Simulation summary

r2SCAN run on K2Si4O9 [P63/m] finished: optical permittivity ε_opt = 2.61, ionic dielectric constant = 4.35, index of refraction = 1.62, birefringence = 0.010, reflectance R (hν < Eg) = 0.056, high-frequency polarizability α∞ = 15.1 Å³ per formula unit [measured: K2Si4O9 (amorphous): refractive index 1.495 (at 589 nm)]
r2SCAN run on Lu3CuO6 [P-1] finished: Lu-projected mean phonon frequency = 135 cm-1, Cu-projected mean phonon frequency = 278 cm-1, O-projected mean phonon frequency = 436 cm-1
r2SCAN+SOC run on orthorhombic strontium platinum oxide (Sr2PtO3) [Immm] (remark: The undoped crystal's own electrons and holes change the coefficient by 10 μV/K or more up to 10¹⁹ per cm³ at 600 K and up to 10²⁰ at 900 K, and the second set's often at heavier doping and lower temperature too. Those values, of which some even have their sign reversed, hang on the gap, and on giving electrons and holes the same relaxation time. r2SCAN usually makes a gap too narrow. HSE06 gives these bands a gap of 1.98 eV) finished: ratio of electrical conductivity to relaxation time at 600 K without doping = 0.094 ×10¹⁸ per Ω m s, ratio of electrical conductivity to relaxation time at 900 K without doping = 1.1 ×10¹⁸ per Ω m s
r2SCAN run on tetragonal sodium copper telluride (NaCuTe) [P4/nmm] finished: volume = 22.5 A^3/atom [measured: volume 22.73 Å³/atom (diffraction)]